Simulation summary

SCAN+rVV10 predicts that orthorhombic Cr6FePd5 (Immm, No. 71) has a net magnetic moment μ of 1.62 μ_B/atom. HSEsol gives MgAgAs-type ErNiSb a net magnetic moment μ of 1.00 μ_B/atom. HSE predicts that UCuAs2 (P4/nmm) (+1.5% biaxial strain in the (001) plane) has a net magnetic moment μ of 0.54 μ_B/atom. In the lab, unstrained UCuAs2 (P4/nmm) shows a saturation moment per atom of 0.3175 μB (single crystal, magnetisation). AM05 predicts that monoclinic Co3Pt7 (C2/m, No. 12) has a net magnetic moment μ of 0.77 μ_B/atom. HISS gives tetragonal SRO327 a net magnetic moment μ of 0.33 μ_B/atom. vdW-DF2 gives IrNiPd4 (Amm2) a net magnetic moment μ of 0.43 μ_B/atom. HISS predicts that orthorhombic Co2InAg3Ru4 (Amm2, No. 38) has a net magnetic moment μ of 1.25 μ_B/atom. LAK gives orthorhombic Ni5Si (Cmmm, No. 65) (spins ferromagnetic) a net magnetic moment μ of 0.41 μ_B/atom. HSE predicts that orthorhombic BaCr2O5 (Pmmn, No. 59) has a net magnetic moment μ of 0.00 μ_B/atom. rMS-RPBEl gives Fe3CoMnNi (P4mm) (+1.6% biaxial strain in the (001) plane) a net magnetic moment μ of 1.89 μ_B/atom. WC gives Mo2Ag3Co3 (Amm2) (+3% uniaxial strain along [010]) a net magnetic moment μ of 0.00 μ_B/atom. rVV10 predicts that cubic Mn3Sn (Fm-3m, No. 225) (-4.5% uniaxial strain along [001]) (remark: not the ground state; doubtful) has a net magnetic moment μ of 0.25 μ_B/atom.